First-principles data

| compound | space group | method | volume [Å³/atom] | lab value |
|---|---|---|---|---|
| SnPd8Sb2 | Cm, monoclinic | r2SCAN | 16.9 | - |
| Ni2ScSi2 | P4/nmm, tetragonal | r2SCAN | 13.6 | - |
| Yb2CaO4 | Pnma, orthorhombic | r2SCAN | 13.2 | volume 13.38 Å³/atom (diffraction) |
| SnTlLiBr4 | P21/m, monoclinic | r2SCAN+rVV10 | 29.9 | - |
| FeZn3Ca4Si8O24 | P1, triclinic | r2SCAN+U | 11.2 | - |
| InPdLa | P-62m, hexagonal | r2SCAN | 24.2 | - |
| Ru4CrTa5 | P4/mmm, tetragonal | r2SCAN | 15.5 | - |
| Pd5Y3 | P-62m, hexagonal | r2SCAN | 20.1 | - |
| CoFeRbAs2 | I-4m2, tetragonal | r2SCAN | 22.1 | - |
| Mg2Pd5Cu | Pbam | r2SCAN | 14.8 | - |
| Pt4Sr3Si2 | C2/m, monoclinic | r2SCAN | 22.6 | - |
| Fe2HoBaO5 | Pmma, orthorhombic | r2SCAN+U | 12.9 | volume 12.87 Å³/atom (diffraction) |
| MgAgAl2 | Cmcm | r2SCAN | 18.2 | - |
| MoLaRa2O6 | C2/m, monoclinic | r2SCAN+U | 16.5 | - |
| FeWNb6 | I4/mmm, tetragonal | r2SCAN | 17.0 | - |
| NbBaFrS4 | P21/m, monoclinic | r2SCAN+rVV10 | 32.2 | - |